Computed values

At the PET-MAD (a learned potential that was trained on r2SCAN), at its own relaxed structure and not DFT's level, AuSe (space group C2/m) shows a volume of 24.2 Å^3/atom. Measurements on AuSe (C2/m) find a volume of 23.02 Å³/atom (diffraction).